First-principles data

At the PBEsol, at 300 K with vibrations, on the crystal relaxed again in that level, rock salt NaF (space group Fm-3m) shows a volume of 12.9 Å³/atom. Measurements on it find a volume of 12.49 Å³/atom (341 K, diffraction).